DFT results

formula  symmetry  case  functional  atomic volume [A^3/atom]  experimental value
ordered Mg0.5Zn0.5O  No. 115  -  LDA  11.4  -
alpha-sodium aluminate  -  biaxial ε_∥ = +1.2%, (0001) plane  PET-OMat-S (machine-learned potential)  10.0  -
Fe3Co5B4  No. 38  -  PBE  8.8  -
In2GaSe2S2  No. 156  at p = 8 GPa  r2SCAN+D3(BJ)  22.2  -
Ta2MoVC4  No. 166  biaxial ε_∥ = +0.5%, (0001) plane  PET-OMAD-S (machine-learned potential)  10.3  -
Ga3AlP4  R3m  -  PBEsol  20.2  -
TiTaNb5N7  I4mm  at 4 GPa  PW91  10.6  -
Hf  Fm-3m  -  CHGNet 0.3.0 (machine-learned potential)  22.4  Hf (P63/mmc): volume 22.35 Å³/atom (diffraction)
Li2Ga  Cmcm  +1.5% biaxial strain in the (010) plane  LDA  14.5  unstrained Li2Ga (Cmcm): volume 15.83 Å³/atom (diffraction)
AlCu  No. 187  uniaxially strained by -2% along [1-100]  LDA  12.6  unstrained AlCu (C2/m): volume 14.03 Å³/atom (diffraction)
lanthanum platinum bismuthide  No. 187  at p = 2 GPa  r2SCAN  26.3  -
WRu  No. 74  -  MACE-MPA-0 (machine-learned potential)  15.0  -
Sn2Te3S  Cm  -1.5% biaxial strain in the (010) plane  r2SCAN+D3(BJ)  29.5  -
ordered HgS0.5Se0.5  No. 156  -  r2SCAN  27.9  -
lithium disilicate  No. 88  -  PBEsol  15.1  Li2Si2O5 (Ccc2): volume 11.23 Å³/atom (293 K, diffraction)
KBiSn2O6  No. 123  -  PET-OMat-S (machine-learned potential)  13.8  -